{"compound": "Bi2Te3-type In2Te3", "method": "rev-vdW-DF2", "DOS within ~0.2 eV of EF [states/eV per atom]": 0.292}
{"compound": "MgO3Ti", "space_group": "No. 167", "method": "SevenNet-0 (machine-learned potential)", "ΔEf [eV/atom]": -2.9, "measured": "MgO3Ti (R-3): formation enthalpy -1573.6 kJ/mol"}
{"compound": "CuLiO2", "space_group": "No. 12", "system": "external pressure of 2.5 GPa", "method": "PBEsol", "volume per atom [A^3/atom]": 9}
{"compound": "IrNiPt2Si4", "space_group": "No. 6", "system": "-1.5% equibiaxial strain in (100)", "method": "LDA", "DOS within ~0.2 eV of EF [states/eV per atom]": 0.238, "total energy per atom referenced to zero strain [meV/atom]": 6.948, "⟨σ∥⟩ (tension positive) [GPa]": -5.130}
{"compound": "TaW3N4", "space_group": "Amm2", "system": "+2% biaxial strain in the (001) plane", "method": "PBE", "volume per atom [A^3/atom]": 11}
{"compound": "paraelectric LiNbO3", "system": "external pressure of 5 GPa", "method": "LDA", "volume per atom [A^3/atom]": 10, "measured": "LiNbO3 (R-3c) at ambient pressure: volume 10.29 Å³/atom (diffraction)"}
{"compound": "GaP5Sr6", "space_group": "No. 193", "method": "optB88-vdW", "electron effective mass [mₑ]": 0.41}
{"compound": "Au2CaHfSn4", "space_group": "No. 123", "method": "PBEsol", "volume per atom [A^3/atom]": 22}
{"compound": "AuInCo4Se8", "space_group": "F-43m", "method": "MACE-MPA-0 (machine-learned potential)", "remark": "without LO-TO splitting", "highest optical phonon frequency at Γ [cm-1]": 263}
{"compound": "AlVO3", "space_group": "Pm-3m", "method": "vdW-DF", "DOS within ~0.2 eV of EF [states/eV per atom]": 0.586, "near-EF spin polarization [%]": 100, "maximum atom-resolved spin moment [Bohr magnetons]": 2.410}
{"compound": "SiGe", "space_group": "Pmm2", "method": "GFN1-xTB (tight binding)", "calculated Eg (direct) [eV]": 0.282}
{"compound": "HfSeTe", "space_group": "No. 156", "method": "PBE+D3(BJ)", "volume per atom [A^3/atom]": 27}
{"compound": "Cd5HgTe6", "space_group": "No. 12", "method": "LAK", "remark": "doubtful", "DOS within ~0.4 eV of EF [states/eV per atom]": 0.120}
{"compound": "AlAs2Ga2P", "space_group": "No. 8", "system": "+2% equibiaxial strain in (001), other strain components zero", "method": "PBE", "electron effective mass [mₑ]": 0.07}
{"compound": "B1 AsLa", "method": "r²SCAN", "remark": "doubtful: the gap is so narrow that the bands may be crossed or inverted", "calculated Eg (direct) [eV]": 0.409}
{"compound": "La2ScFeO6", "space_group": "R-3", "system": "at 20 GPa", "method": "r²SCAN", "relative volume variation [%]": -13.01}